DFT results

According to optPBE-vdW, hcp Cd has a ρλ figure of merit for c-axis transport of 11.43 10⁻¹⁶ Ω m².
At the r2SCAN level, Cs2PdF3Cl in No. 38 shows a softest optical mode frequency at q = 0 (negative if unstable) of 54.37 cm⁻¹.
At the SCAN level, MgNiCuZn in No. 216 (at 10 GPa) shows a computed electronic band gap of 0.00 eV.
At the BLYP level, Ta3Nb3Pt2 in No. 155 (remark: doubtful: the average over energy may be far from the value at the Fermi level itself, and can even change the other way) shows a density of states N(E) averaged over approximately E_F ± 0.2 eV of 1.209 states/eV per atom.
According to r2SCAN, Ti4N3O in No. 65 has a formation enthalpy of -2.16 eV per atom.
At the HSE03 level, Mg2LaPd2 in Fmmm shows a density of states N(E) averaged over approximately E_F ± 0.4 eV of 0.452 states/eV per atom.
According to TM, Ga2AlIn2As5 in No. 160 has a directional harmonic mean hole mass ⟨1/m_h*⟩⁻¹ of 0.111 m_e.
At the HSE06 level, ScCuPb in F-43m (on the lattice of ScAuPb) shows a computed electronic band gap of 0.00 eV.
At the PBEsol level, TiCu4ZnAl2 in P4/mmm shows an intrinsic resistivity at 300 K of 16.6 micro-ohm cm.
At the vdW-DF-cx level, K2La2SSe3 in No. 156 shows an atomic volume of 30.9 Å³ per atom.
According to EAM (force field), hcp Pd (remark: without LO-TO splitting) has a highest optical phonon frequency at Γ of 205 cm⁻¹.
At the r2SCAN level, In4P3Sb in R3m shows an atomic volume of 28.0 Å³ per atom.
According to GAM, Pd2In2Sn in No. 164 has a formation enthalpy of -0.41 eV per atom.
At the HSE12s level, Au2AgIn2Sn in P-4m2 (-2.25% biaxial strain in the (001) plane, other dimensions held) (remark: without LO-TO splitting) shows a highest optical phonon frequency at Γ of 162 cm⁻¹.
At the r2SCAN level, BaIrSiO6 in No. 149 (+1% uniaxial strain along [11-20]) (remark: without LO-TO splitting) shows a highest optical phonon frequency at Γ of 748 cm⁻¹.
At the HSE06 level, Ni2AgAl3 in No. 65 shows a density of states N(E) averaged over approximately E_F ± 0.2 eV of 0.212 states/eV per atom, a G_VRH of 59.06 GPa, a Hill Young's modulus E_H of 156.0 GPa, a ν (Hill average) of 0.321, a polycrystalline P-wave velocity of 5.909 km s⁻¹ and a transverse acoustic velocity v_T in polycrystalline form of 3.034 km s⁻¹.
At the PBEsol level, HfV2In4 in No. 139 (remark: without LO-TO splitting) shows a highest optical phonon frequency at Γ of 265 cm⁻¹.
According to vdW-DF2, Nb3Cu2 in No. 139 has a computed electronic band gap of 0.00 eV.
At the r2SCAN level, In4N3Sb in No. 160 shows an atomic volume of 20.0 Å³ per atom.
At the HSE06 level, ScIr2Ga in Fm-3m (-2% biaxial strain in the (110) plane) shows a density of states N(E) averaged over approximately E_F ± 0.2 eV of 0.061 states/eV per atom, a strain energy E_s of 16.63 meV atom⁻¹ and a mean in-plane stress (negative in compression) of -9.396 GPa.
According to PBEsol, Sr4CdHgAs4 in No. 8 (+0.5% biaxial strain in the (001) plane) (remark: without LO-TO splitting) has a highest optical phonon frequency at Γ of 179 cm⁻¹.
According to optPBE-vdW, Ti4RuPd in No. 123 has an atomic volume of 15.8 Å³ per atom.
According to PBEsol+SOC, CrAu4 in No. 12 (+4.5% biaxial strain in the (001) plane, other dimensions held) has a density of states N(E) averaged over approximately E_F ± 0.4 eV of 0.506 states/eV per atom, a maximum local spin moment of 3.560 Bohr magnetons and a max. abs. orbital moment on a single atom of 0.030 Bohr magnetons. In experiments on unstrained CrAu4 (Au4X structure, I4/m), the ordered moment is 3.2 μB (for Cr, literature magnetic measurement).
At the PBEsol level, MgScZn in P-62m shows a formation enthalpy of -0.22 eV per atom.